{"compound": "kesterite Ag2ZnSiSe4", "method": "DFT (PBEsol)", "remark": "without LO-TO splitting", "top optical phonon [cm-1]": 385}
{"compound": "BaSrHf2O6", "space_group": "P4/mmm, No. 123", "method": "DFT (r2SCAN)", "remark": "doubtful: it includes the strain energy of another functional's geometry", "energy of formation [eV/atom]": -3.72}
{"compound": "SbB7P8", "space_group": "P-6m2, No. 187", "method": "PBE+D3(BJ)", "volume [Å³/atom]": 16.0}
{"compound": "V2Te3", "space_group": "R-3, No. 148", "system": "-1% isotropic strain within the (0001) plane", "method": "DFT (PBE)", "strain normal to the (0001) plane [%]": 0.966}
{"compound": "zinc-blende CdTe", "space_group": "F-43m", "system": "+1% biaxial strain in the (111) plane", "method": "PET-MAD-S 1.6+D3(BJ) (machine-learned potential)", "lowest optical phonon at the zone centre (negative if imaginary) [cm⁻¹]": 135.1}
{"compound": "rock salt ScN", "method": "DFT (PBEsol)", "density [g/cm³]": 4.396, "mean distance to the nearest neighbour [Å]": 2.233, "lattice constant a [Å]": 4.466, "mean distance from the Sc site to its 6 nearest neighbours [Å]": 2.233, "lab value": "density 4.2 g/cm³, a = 4.502 Å (rocksalt)"}
{"compound": "Ge2SnTiO6", "space_group": "P4mm, No. 99", "method": "DFT (PBEsol)", "lowest optical phonon at the zone centre (negative if imaginary) [cm⁻¹]": -169.3, "mean electronic relative permittivity": 6.238}
{"compound": "β-Ti", "method": "PET-OMat-S (machine-learned potential)", "energy relative to the hcp structure [meV/atom]": 100.5}
{"compound": "AlB5N6", "space_group": "Amm2, No. 38", "system": "pressure: 4 GPa", "method": "rev-vdW-DF2", "lattice constant a [Å]": 5.945, "lattice constant b [Å]": 2.584, "lattice constant c [Å]": 13.73, "density [g/cm³]": 2.599, "mean distance to the nearest neighbour [Å]": 1.472, "shortest distance from B to its first shell of neighbours [Å]": 1.373}
{"compound": "InNi3", "space_group": "Pmmm, No. 47", "system": "lattice fixed to that of PdNi3", "method": "DFT (PBEsol)", "density of states within about 0.2 eV of the Fermi level [states/eV per atom]": 0.948, "mean Fermi velocity [10⁵ m/s]": 2.723}
{"compound": "Mg2CdSn5O8", "space_group": "Pm, No. 6", "system": "pressure: 2 GPa", "method": "r²SCAN+D3(BJ)", "remark": "doubtful: the gap is so narrow that the bands may be crossed or inverted", "calculated band gap [eV]": 0.09}
{"compound": "rutile-type ZrO2", "system": "-2.25% isotropic strain within the (001) plane", "method": "DFT (PBEsol)", "volume [Å³/atom]": 12.4, "lab value": "unstrained ZrO2 (P21/c): volume 11.73 Å³/atom (298 K, diffraction)"}